{"compound": "AlBN2", "space_group": "Cm", "system": "(010) surface, 4.1 Å film", "method": "HSE06@PBE", "theoretical direct gap Eg,dir [eV]": 2.728}
{"compound": "wolframite-type ScTaO4(001) surface", "space_group": "P2/c", "system": "thickness t = 5.2 Å", "method": "PBEsol", "theoretical direct gap Eg,dir [eV]": 2.883}
{"compound": "CdSnO3", "space_group": "Pnma", "experimental value": "optical gap 3.0 eV (at an unstated temperature)", "method": "HSE06@PBE", "theoretical direct gap Eg,dir [eV]": 2.147}
{"compound": "BN", "space_group": "Fmm2", "system": "sheet, 1 layer", "experimental value": "BN (hexagonal layered, P63/mmc): smallest direct gap 6.36 eV (film, 300 K, photocurrent excitation spectroscopy)", "method": "LDA", "theoretical direct gap Eg,dir [eV]": 4.484}
{"compound": "InAlP2", "system": "(11-20) slab, ~8 Å slab cut parallel to {110} of the cubic parent structure, with Sb occupying the outermost P sites", "method": "HSE03", "theoretical direct gap Eg,dir [eV]": 1.899}
{"compound": "fergusonite YNbO4(010) surface", "system": "thickness t = 16.4 Å", "experimental value": "YNbO4 (C2/c): optical gap 4.4 eV (at an unstated temperature, from Tauc plots of transmittance, on a single crystal)", "method": "HSE06@PBE", "theoretical direct gap Eg,dir [eV]": 5.499}
{"compound": "WS2", "space_group": "P63/mmc", "system": "sheet, 4 layers", "experimental value": "bulk WS2 (P63/mmc): smallest direct gap 1.98 eV (300 K, A exciton transition energy, exciton binding not added)", "method": "PBE", "theoretical direct gap Eg,dir [eV]": 1.907}
{"compound": "ZrO2", "space_group": "P42/nmc", "experimental value": "ZrO2 (tetragonal, P42/nmc): smallest direct gap 5.87 eV (film, nanostructure, 5 nm layers in Al2O3 nanolaminate, Al2O3 absorption subtracted, optical transmission and reflection)", "method": "LDA", "theoretical direct gap Eg,dir [eV]": 4.056}
{"compound": "ZrSn3Se8", "space_group": "P-3m1", "method": "HSE06", "theoretical direct gap Eg,dir [eV]": 0.873}
{"compound": "K4NaCl5", "space_group": "Immm", "method": "HSE06@PBE", "theoretical direct gap Eg,dir [eV]": 6.415}
{"compound": "chalcopyrite CuGaSe2", "experimental value": "band gap 1.68 eV (bulk)", "method": "HSE06", "theoretical direct gap Eg,dir [eV]": 1.455}
{"compound": "HfSSe", "space_group": "P3m1", "system": "sheet, 1 layer", "method": "HSE06@PBE", "theoretical direct gap Eg,dir [eV]": 2.594}